crystal, symmetry, expt., functional, result
CaB2C6, #42, -, Boltzmann equation in r2SCAN+rVV10, "share of the lattice thermal conductivity that is tunnelling between modes at 300 K by the Boltzmann equation in r2SCAN 0.92 %; ratio of the best direction's lattice thermal conductivity to the worst's at 300 K by the Boltzmann equation in r2SCAN 7.22; lattice thermal conductivity in its worst direction at 300 K by the Boltzmann equation in r2SCAN 11.06 W/(m K); mean width of the phonons, as a share of their frequency, at 300 K by the Boltzmann equation in r2SCAN 0.97 %; mean lattice thermal conductivity in r2SCAN with dispersion forces at 300 K 53.3 W/(m K)"
Bi2Sb2Te3Se3, R3m, -, Boltzmann equation in r2SCAN+rVV10, "share of the lattice thermal conductivity that is tunnelling between modes at 300 K by the Boltzmann equation in r2SCAN 13.69 %; mean width of the phonons, as a share of their frequency, at 300 K by the Boltzmann equation in r2SCAN 3.74 %; mean lattice thermal conductivity at 300 K by the Boltzmann equation in r2SCAN 1.45 W/(m K)"
Al2SiTe, I-42d, -, Boltzmann equation in r2SCAN+rVV10, "share of the lattice thermal conductivity that is tunnelling between modes at 300 K by the Boltzmann equation in r2SCAN 0.68 %; ratio of the best direction's lattice thermal conductivity to the worst's at 300 K by the Boltzmann equation in r2SCAN 1.11; lattice thermal conductivity in its worst direction at 300 K by the Boltzmann equation in r2SCAN 14.95 W/(m K); mean width of the phonons, as a share of their frequency, at 300 K by the Boltzmann equation in r2SCAN 0.68 %; mean lattice thermal conductivity in r2SCAN with dispersion forces at 300 K 16.1 W/(m K)"
Cu2ZnSiSeS3, #8, -, Boltzmann equation in r2SCAN, "share of the lattice thermal conductivity that is tunnelling between modes at 300 K by the Boltzmann equation in r2SCAN 1.69 %; ratio of the best direction's lattice thermal conductivity to the worst's at 300 K by the Boltzmann equation in r2SCAN 1.13; lattice thermal conductivity in its worst direction at 300 K by the Boltzmann equation in r2SCAN 6.51 W/(m K); mean width of the phonons, as a share of their frequency, at 300 K by the Boltzmann equation in r2SCAN 2.47 %; mean lattice thermal conductivity in r2SCAN at 300 K 6.8 W/(m K)"
chalcopyrite CdSiAs2, -, -, Boltzmann equation in r2SCAN+rVV10, "share of the lattice thermal conductivity that is tunnelling between modes at 300 K by the Boltzmann equation in r2SCAN 1.54 %; ratio of the best direction's lattice thermal conductivity to the worst's at 300 K by the Boltzmann equation in r2SCAN 1.12; lattice thermal conductivity in its worst direction at 300 K by the Boltzmann equation in r2SCAN 6.88 W/(m K); mean width of the phonons, as a share of their frequency, at 300 K by the Boltzmann equation in r2SCAN 1.02 %; mean lattice thermal conductivity in r2SCAN with dispersion forces at 300 K 7.42 W/(m K)"
Sr3P14, #14, -, Boltzmann equation in r2SCAN, "share of the lattice thermal conductivity that is tunnelling between modes at 300 K by the Boltzmann equation in r2SCAN 29.76 %; ratio of the best direction's lattice thermal conductivity to the worst's at 300 K by the Boltzmann equation in r2SCAN 1.66; lattice thermal conductivity in its worst direction at 300 K by the Boltzmann equation in r2SCAN 0.43 W/(m K); mean width of the phonons, as a share of their frequency, at 300 K by the Boltzmann equation in r2SCAN 3.10 %; mean lattice thermal conductivity at 300 K by the Boltzmann equation in r2SCAN 0.56 W/(m K)"
GaAl2N3, #8, -, Boltzmann equation in r2SCAN, "share of the lattice thermal conductivity that is tunnelling between modes at 300 K by the Boltzmann equation in r2SCAN 0.00 %; ratio of the best direction's lattice thermal conductivity to the worst's at 300 K by the Boltzmann equation in r2SCAN 1.48; lattice thermal conductivity in its worst direction at 300 K by the Boltzmann equation in r2SCAN 105.78 W/(m K); mean width of the phonons, as a share of their frequency, in r2SCAN at 300 K 0.3 %; mean lattice thermal conductivity at 300 K by the Boltzmann equation in r2SCAN 129.26 W/(m K)"
tetragonal spinel ZnMn2O4, -, -, Boltzmann equation in r2SCAN, "share of the lattice thermal conductivity that is tunnelling between modes at 300 K by the Boltzmann equation in r2SCAN 2.72 %; mean width of the phonons, as a share of their frequency, at 300 K by the Boltzmann equation in r2SCAN 1.53 %"
BeTe, #216, -, Boltzmann equation in r2SCAN, "share of the lattice thermal conductivity that is tunnelling between modes at 300 K by the Boltzmann equation in r2SCAN 0.23 %; ratio of the best direction's lattice thermal conductivity to the worst's at 300 K by the Boltzmann equation in r2SCAN 1.00; lattice thermal conductivity in r2SCAN at 300 K in the worst direction 77.3 W/(m K); mean width of the phonons, as a share of their frequency, at 300 K by the Boltzmann equation in r2SCAN 0.23 %; mean lattice thermal conductivity at 300 K by the Boltzmann equation in r2SCAN 77.28 W/(m K)"
cubic Mg3N2, -, -, Boltzmann equation in r2SCAN, "share of the lattice thermal conductivity that is tunnelling between modes at 300 K by the Boltzmann equation in r2SCAN 7.22 %; ratio of the best direction's lattice thermal conductivity to the worst's at 300 K by the Boltzmann equation in r2SCAN 1.00; lattice thermal conductivity in its worst direction at 300 K by the Boltzmann equation in r2SCAN 14.47 W/(m K); mean width of the phonons, as a share of their frequency, at 300 K by the Boltzmann equation in r2SCAN 1.07 %; mean lattice thermal conductivity in r2SCAN at 300 K 14.5 W/(m K)"
beta-LiGaO2, -, "thermal conductivity 17 W/(m K) (single crystal, 295 K, 3-omega)", Boltzmann equation in r2SCAN, "share of the lattice thermal conductivity that is tunnelling between modes at 300 K by the Boltzmann equation in r2SCAN 0.95 %; ratio of the best direction's lattice thermal conductivity to the worst's at 300 K by the Boltzmann equation in r2SCAN 1.16; lattice thermal conductivity in r2SCAN at 300 K in the worst direction 20.14 W/(m K); mean width of the phonons, as a share of their frequency, at 300 K by the Boltzmann equation in r2SCAN 0.90 %; mean lattice thermal conductivity at 300 K by the Boltzmann equation in r2SCAN 21.79 W/(m K)"
Pb3TiO5, #4, -, Boltzmann equation in r2SCAN, "share of the lattice thermal conductivity that is tunnelling between modes at 300 K by the Boltzmann equation in r2SCAN 28.11 %; ratio of the lattice thermal conductivity in r2SCAN at 300 K in the best direction to that in the worst 1.44; lattice thermal conductivity in r2SCAN at 300 K in the worst direction 0.88 W/(m K); mean width of the phonons, as a share of their frequency, in r2SCAN at 300 K 5.8 %; mean lattice thermal conductivity at 300 K by the Boltzmann equation in r2SCAN 1.07 W/(m K)"
iridarsenite (IrAs2), -, -, Boltzmann equation in r2SCAN, "share of the lattice thermal conductivity that is tunnelling between modes at 300 K by the Boltzmann equation in r2SCAN 0.21 %; ratio of the best direction's lattice thermal conductivity to the worst's at 300 K by the Boltzmann equation in r2SCAN 1.14; lattice thermal conductivity in its worst direction at 300 K by the Boltzmann equation in r2SCAN 27.47 W/(m K); mean width of the phonons, as a share of their frequency, at 300 K by the Boltzmann equation in r2SCAN 0.21 %; mean lattice thermal conductivity in r2SCAN at 300 K 29.83 W/(m K)"
Ti2SnO6, P-31m, -, Boltzmann equation in r2SCAN, "share of the lattice thermal conductivity that is tunnelling between modes at 300 K by the Boltzmann equation in r2SCAN 8.00 %; ratio of the best direction's lattice thermal conductivity to the worst's at 300 K by the Boltzmann equation in r2SCAN 1.04; lattice thermal conductivity in its worst direction at 300 K by the Boltzmann equation in r2SCAN 7.93 W/(m K); mean width of the phonons, as a share of their frequency, at 300 K by the Boltzmann equation in r2SCAN 5.50 %; mean lattice thermal conductivity in r2SCAN at 300 K 8.17 W/(m K)"
BaTe3O7, #14, -, Boltzmann equation in r2SCAN, "share of the lattice thermal conductivity that is tunnelling between modes at 300 K by the Boltzmann equation in r2SCAN 41.61 %; ratio of the best direction's lattice thermal conductivity to the worst's at 300 K by the Boltzmann equation in r2SCAN 1.41; lattice thermal conductivity in its worst direction at 300 K by the Boltzmann equation in r2SCAN 0.90 W/(m K); mean width of the phonons, as a share of their frequency, at 300 K by the Boltzmann equation in r2SCAN 3.94 %; mean lattice thermal conductivity at 300 K by the Boltzmann equation in r2SCAN 1.03 W/(m K)"
Sr4Ta2O9, #165, -, Boltzmann equation in r2SCAN, "share of the lattice thermal conductivity that is tunnelling between modes at 300 K by the Boltzmann equation in r2SCAN 24.79 %; ratio of the best direction's lattice thermal conductivity to the worst's at 300 K by the Boltzmann equation in r2SCAN 1.22; lattice thermal conductivity in its worst direction at 300 K by the Boltzmann equation in r2SCAN 1.70 W/(m K); mean width of the phonons, as a share of their frequency, at 300 K by the Boltzmann equation in r2SCAN 3.81 %; mean lattice thermal conductivity in r2SCAN at 300 K 1.82 W/(m K)"
double perovskite La2MgGeO6, -, -, Boltzmann equation in r2SCAN, "share of the lattice thermal conductivity that is tunnelling between modes at 300 K by the Boltzmann equation in r2SCAN 12.41 %; ratio of the best direction's lattice thermal conductivity to the worst's at 300 K by the Boltzmann equation in r2SCAN 1.39; lattice thermal conductivity in r2SCAN at 300 K in the worst direction 2.73 W/(m K); mean width of the phonons, as a share of their frequency, at 300 K by the Boltzmann equation in r2SCAN 2.88 %; mean lattice thermal conductivity at 300 K by the Boltzmann equation in r2SCAN 3.09 W/(m K)"
K3Y(BO3)2, #58, -, Boltzmann equation in r2SCAN, "share of the lattice thermal conductivity that is tunnelling between modes at 300 K by the Boltzmann equation in r2SCAN 43.81 %; ratio of the best direction's lattice thermal conductivity to the worst's at 300 K by the Boltzmann equation in r2SCAN 1.47; lattice thermal conductivity in its worst direction at 300 K by the Boltzmann equation in r2SCAN 0.81 W/(m K); mean width of the phonons, as a share of their frequency, at 300 K by the Boltzmann equation in r2SCAN 7.62 %; mean lattice thermal conductivity in r2SCAN at 300 K 1.03 W/(m K)"
antiperovskite Ca3SnO, Pm-3m, "Ca3SnO (Pm-3m): thermal conductivity 1.7 W/(m K) (polycrystal, doped, 290 K, four-contact measurement)", Boltzmann equation in r2SCAN, "share of the lattice thermal conductivity that is tunnelling between modes at 300 K by the Boltzmann equation in r2SCAN 3.68 %; ratio of the lattice thermal conductivity in r2SCAN at 300 K in the best direction to that in the worst 1; lattice thermal conductivity in r2SCAN at 300 K in the worst direction 6.84 W/(m K); mean width of the phonons, as a share of their frequency, in r2SCAN at 300 K 1.5 %; mean lattice thermal conductivity at 300 K by the Boltzmann equation in r2SCAN 6.84 W/(m K)"
LaRhS3, #62, -, Boltzmann equation in r2SCAN+rVV10, "share of the lattice thermal conductivity that is tunnelling between modes at 300 K by the Boltzmann equation in r2SCAN 2.21 %; ratio of the best direction's lattice thermal conductivity to the worst's at 300 K by the Boltzmann equation in r2SCAN 3.65; lattice thermal conductivity in its worst direction at 300 K by the Boltzmann equation in r2SCAN 3.40 W/(m K); mean width of the phonons, as a share of their frequency, at 300 K by the Boltzmann equation in r2SCAN 0.76 %; mean lattice thermal conductivity in r2SCAN with dispersion forces at 300 K 6.74 W/(m K)"
SiS, #36, -, Boltzmann equation in r2SCAN+rVV10, "share of the lattice thermal conductivity that is tunnelling between modes at 300 K by the Boltzmann equation in r2SCAN 1.00 %; ratio of the lattice thermal conductivity in r2SCAN with dispersion forces at 300 K in the best direction to that in the worst 15.6; lattice thermal conductivity in its worst direction at 300 K by the Boltzmann equation in r2SCAN 1.37 W/(m K); mean width of the phonons, as a share of their frequency, in r2SCAN with dispersion forces at 300 K 1.8 %; mean lattice thermal conductivity at 300 K by the Boltzmann equation in r2SCAN 12.97 W/(m K)"
Sb2TeS2, #12, -, Boltzmann equation in r2SCAN+rVV10, "share of the lattice thermal conductivity that is tunnelling between modes at 300 K by the Boltzmann equation in r2SCAN 19.03 %; mean width of the phonons, as a share of their frequency, at 300 K by the Boltzmann equation in r2SCAN 7.98 %; mean lattice thermal conductivity at 300 K by the Boltzmann equation in r2SCAN 1.04 W/(m K)"
In4GeS4, #205, -, Boltzmann equation in r2SCAN+rVV10, "share of the lattice thermal conductivity that is tunnelling between modes at 300 K by the Boltzmann equation in r2SCAN 5.01 %; ratio of the best direction's lattice thermal conductivity to the worst's at 300 K by the Boltzmann equation in r2SCAN 1.00; lattice thermal conductivity in its worst direction at 300 K by the Boltzmann equation in r2SCAN 3.90 W/(m K); mean width of the phonons, as a share of their frequency, at 300 K by the Boltzmann equation in r2SCAN 1.05 %; mean lattice thermal conductivity in r2SCAN with dispersion forces at 300 K 3.9 W/(m K)"
DyTiO3Cl, C2/m, -, Boltzmann equation in r2SCAN, "share of the lattice thermal conductivity that is tunnelling between modes at 300 K by the Boltzmann equation in r2SCAN 9.96 %; ratio of the best direction's lattice thermal conductivity to the worst's at 300 K by the Boltzmann equation in r2SCAN 2.95; lattice thermal conductivity in its worst direction at 300 K by the Boltzmann equation in r2SCAN 1.92 W/(m K); mean width of the phonons, as a share of their frequency, at 300 K by the Boltzmann equation in r2SCAN 2.75 %; mean lattice thermal conductivity at 300 K by the Boltzmann equation in r2SCAN 3.79 W/(m K); mean lattice thermal conductivity in r2SCAN at 300 K in grains of 20 nm 2.11 W/(m K)"
CdInAsS, R3m, -, Boltzmann equation in r2SCAN+rVV10, "share of the lattice thermal conductivity that is tunnelling between modes at 300 K by the Boltzmann equation in r2SCAN 0.53 %; ratio of the best direction's lattice thermal conductivity to the worst's at 300 K by the Boltzmann equation in r2SCAN 1.05; lattice thermal conductivity in its worst direction at 300 K by the Boltzmann equation in r2SCAN 12.32 W/(m K); mean width of the phonons, as a share of their frequency, at 300 K by the Boltzmann equation in r2SCAN 1.08 %; mean lattice thermal conductivity at 300 K by the Boltzmann equation in r2SCAN 12.69 W/(m K)"
Al2GeTe, I-42d, -, Boltzmann equation in r2SCAN+rVV10, "share of the lattice thermal conductivity that is tunnelling between modes at 300 K by the Boltzmann equation in r2SCAN 0.66 %; ratio of the best direction's lattice thermal conductivity to the worst's at 300 K by the Boltzmann equation in r2SCAN 1.09; lattice thermal conductivity in its worst direction at 300 K by the Boltzmann equation in r2SCAN 21.54 W/(m K); mean width of the phonons, as a share of their frequency, at 300 K by the Boltzmann equation in r2SCAN 0.72 %; mean lattice thermal conductivity at 300 K by the Boltzmann equation in r2SCAN 22.77 W/(m K)"
CaZn2P2, #164, "thermal conductivity 3.3 W/(m K) (295 K, experimental lattice thermal conductivity)", Boltzmann equation in r2SCAN+rVV10, "share of the lattice thermal conductivity that is tunnelling between modes at 300 K by the Boltzmann equation in r2SCAN 1.66 %; ratio of the best direction's lattice thermal conductivity to the worst's at 300 K by the Boltzmann equation in r2SCAN 1.51; lattice thermal conductivity in its worst direction at 300 K by the Boltzmann equation in r2SCAN 5.30 W/(m K); mean width of the phonons, as a share of their frequency, at 300 K by the Boltzmann equation in r2SCAN 2.19 %; mean lattice thermal conductivity at 300 K by the Boltzmann equation in r2SCAN 7.09 W/(m K)"
Ca2RuH6, #225, -, Boltzmann equation in r2SCAN, "share of the lattice thermal conductivity that is tunnelling between modes at 300 K by the Boltzmann equation in r2SCAN 1.26 %; ratio of the best direction's lattice thermal conductivity to the worst's at 300 K by the Boltzmann equation in r2SCAN 1.00; lattice thermal conductivity in its worst direction at 300 K by the Boltzmann equation in r2SCAN 17.33 W/(m K); mean width of the phonons, as a share of their frequency, in r2SCAN at 300 K 1.5 %; mean lattice thermal conductivity in r2SCAN at 300 K 17.33 W/(m K)"
Ga4SnSb2S, #121, -, Boltzmann equation in r2SCAN+rVV10, "share of the lattice thermal conductivity that is tunnelling between modes at 300 K by the Boltzmann equation in r2SCAN 1.08 %; ratio of the best direction's lattice thermal conductivity to the worst's at 300 K by the Boltzmann equation in r2SCAN 1.26; lattice thermal conductivity in its worst direction at 300 K by the Boltzmann equation in r2SCAN 7.88 W/(m K); mean width of the phonons, as a share of their frequency, in r2SCAN with dispersion forces at 300 K 1.3 %; mean lattice thermal conductivity at 300 K by the Boltzmann equation in r2SCAN 9.22 W/(m K)"
Ca2V2O7, #2, -, Boltzmann equation in r2SCAN, "share of the lattice thermal conductivity that is tunnelling between modes at 300 K by the Boltzmann equation in r2SCAN 44.21 %; ratio of the lattice thermal conductivity in r2SCAN at 300 K in the best direction to that in the worst 1.36; lattice thermal conductivity in r2SCAN at 300 K in the worst direction 1.23 W/(m K); mean width of the phonons, as a share of their frequency, in r2SCAN at 300 K 3.8 %; mean lattice thermal conductivity at 300 K by the Boltzmann equation in r2SCAN 1.43 W/(m K)"
K2Al2Sb2O7, #164, -, Boltzmann equation in r2SCAN, "share of the lattice thermal conductivity that is tunnelling between modes at 300 K by the Boltzmann equation in r2SCAN 17.79 %; ratio of the best direction's lattice thermal conductivity to the worst's at 300 K by the Boltzmann equation in r2SCAN 2.28; lattice thermal conductivity in its worst direction at 300 K by the Boltzmann equation in r2SCAN 1.10 W/(m K); mean width of the phonons, as a share of their frequency, at 300 K by the Boltzmann equation in r2SCAN 5.29 %; mean lattice thermal conductivity in r2SCAN at 300 K 2.03 W/(m K)"
MgBeTe2, #122, -, Boltzmann equation in r2SCAN+rVV10, "share of the lattice thermal conductivity that is tunnelling between modes at 300 K by the Boltzmann equation in r2SCAN 0.73 %; ratio of the best direction's lattice thermal conductivity to the worst's at 300 K by the Boltzmann equation in r2SCAN 1.13; lattice thermal conductivity in its worst direction at 300 K by the Boltzmann equation in r2SCAN 14.19 W/(m K); mean width of the phonons, as a share of their frequency, at 300 K by the Boltzmann equation in r2SCAN 0.49 %; mean lattice thermal conductivity in r2SCAN with dispersion forces at 300 K 15.38 W/(m K)"